Simulation summary

Within r2SCAN, orthorhombic LuCoAl4 (Cmcm, #63) (remark: doubtful: it includes the strain energy of another functional's geometry) is found to have a ΔH_f of -0.5 eV atom⁻¹. orthorhombic LiSbS2 (Pnma, #62) (at 3 GPa) was studied in PBEsol, where its 50th-percentile optical transition energy equals 3.906 eV. orthorhombic Ga3Al2P4Sb (Imm2, #44) (+3% biaxial strain in the (001) plane) was studied in OFR2, where its hole conductivity effective mass (directional harmonic mean) equals 0.248 m₀. tetragonal MgCoPt2B (P4/mmm, #123) was studied in LDA, where its atomic volume equals 13 Å3/atom. Within LDA, monoclinic TlGeTe3 (P21/m, #11) (at 1 GPa) (remark: doubtful: the cells may differ in a second way, such as a distortion that only some of them made, so their differences needn't come from the stated change) is found to have a D(E) averaged from about 0.2 eV below to about 0.2 eV above E_F of 0.437 states/eV per atom. B19 WIr (Pmma) (-1.2% uniaxial strain along [001]) was studied in r²SCAN+D3(BJ), where its atomic volume equals 15 Å3/atom. Experimentally, unstrained WIr (Pmma) has a volume of 14.78 Å³/atom (diffraction). Within r2SCAN, hexagonal In2SnP (P63/mmc, #194) is found to have a calculated energy gap of 0.0 eV. orthorhombic Cu2CdSiS4 (Aem2, #39) was studied in PET-OMat-S (machine-learned potential), where its v_t (polycrystal) equals 2.359 km/s and its Debye temperature derived from elastic moduli equals 290.0 K.